Calculations on Ge$_7$Si in No. 38 (sheared by +6.75% between the [001] and [100] axes) with revPBE (remark: without LO-TO splitting) yield a highest optical phonon frequency at Γ of 372 1/cm.
Calculations on Li6PBi in P-6m2 (+1.5% biaxial strain in the (0001) plane) with PBE+D3(BJ) (remark: without LO-TO splitting) yield a highest optical phonon frequency at Γ of 507 1/cm.
As measured, MgTe (phase not stated) has a zone-centre TO phonon of 235 cm⁻¹ (300 K, Raman spectroscopy). With r2SCAN meta-GGA, we obtain for MgTe in No. 216 (remark: without LO-TO splitting) a highest optical phonon frequency at Γ of 238 1/cm.
Measurements on unstrained MgO (rocksalt, Fm-3m) find a highest zone-centre phonon of 396.5 cm⁻¹ (single crystal, 295 K, infrared reflectance). Calculations on MgO in No. 225 ((001)-plane biaxial strain: +3%) with DFT (PBE) (remark: without LO-TO splitting) yield a highest optical phonon frequency at Γ of 433 1/cm.